First-principles data

We ran MS-PBEl on La3CoC4 in P-1 and found that its volume is 17.0 A^3/atom.
We ran DFT-r2SCAN on orthorhombic NiSn2 in Pnma, No. 62 and found that its volume is 20.1 A^3/atom.
When orthorhombic Cd4S2SeTe in Amm2, No. 38 is calculated with PET-OMat-S (machine-learned potential), the volume is 29.5 A^3/atom.
We ran SevenNet-0 (machine-learned potential) on orthorhombic SrO2 in Pnma, No. 62 and found that its volume is 18.1 A^3/atom. Experiment gives SrO2 (I4/mmm) a volume of 13.76 Å³/atom (diffraction).
We ran DFT-r2SCAN on cubic CoGe2 in Fm-3m, No. 225 and found that its volume is 14.6 A^3/atom.
We ran DFT-r2SCAN on orthorhombic Zr3GaN in Cmcm, No. 63 and found that its volume is 17.2 A^3/atom.
When tetragonal Hf2AgAuCu8 in P-4m2, No. 115 is calculated with DFT-r2SCAN, the volume is 13.6 A^3/atom.
We ran DFT-PBEsol on tetragonal MgNb2Ir3 in P4/mmm, No. 123 and found that its volume is 15.4 A^3/atom.
When LaCr2Ge2C in P4/mmm is calculated with MACE-MPA-0 (machine-learned potential), the volume is 15.5 A^3/atom.
We ran rev-vdW-DF2 on monoclinic Sc2STe2 in Cm, No. 8 and found that its volume is 26.2 A^3/atom.
When rhombohedral Ge2AlTaO6 in R3, No. 146 is calculated with rev-vdW-DF2, the volume is 14.2 A^3/atom.
When orthorhombic BiAs3Se3O4 in Amm2, No. 38 is calculated with SevenNet-l3i5 (machine-learned potential), the volume is 17.1 A^3/atom.
When monoclinic InTiO2 in C2/m, No. 12 is calculated with MACE-MPA-0 (machine-learned potential), the volume is 15.3 A^3/atom.
When orthorhombic SrIn2Bi in Pmmn, No. 59 is calculated with r²SCAN+SOC, the volume is 32.1 A^3/atom.
When MgYAu4Zn2 in R-3m is calculated with DFT-PBEsol, the volume is 17.9 A^3/atom.
When MgCd2HgTe4 in P3m1 is calculated with DFT-HSE06, the volume is 35.0 A^3/atom.
We ran PET-OMAD-S+D3(BJ) (machine-learned potential) on orthorhombic Al2SSe2 in Imm2, No. 44 and found that its volume is 22.3 A^3/atom.
When trigonal Pd2NiSb6 in P-31m, No. 162 is calculated with DFT-PBEsol, the volume is 22.6 A^3/atom.
When monoclinic BiIn2GaS6 in P21/m, No. 11 is calculated with PET-OMat-S (machine-learned potential), the volume is 24.5 A^3/atom.
We ran MACE-MPA-0 (machine-learned potential) on rhombohedral Ta2Mo5 in R-3m, No. 166 and found that its volume is 16.3 A^3/atom.
When monoclinic Sn3PtS8 in P2/m, No. 10 is calculated with rev-vdW-DF2, the volume is 22.0 A^3/atom.
When tetragonal MgZr2Mo in P4/mmm, No. 123 is calculated with PET-MAD-S 1.6 (machine-learned potential), the volume is 21.1 A^3/atom.
We ran DFT-r2SCAN on Ta12Ir3Rh in Fm-3 and found that its volume is 17.0 A^3/atom.
We ran DFT-r2SCAN on orthorhombic Be4Zn3CdS2Te6 in Fmm2, No. 42 and found that its volume is 23.9 A^3/atom.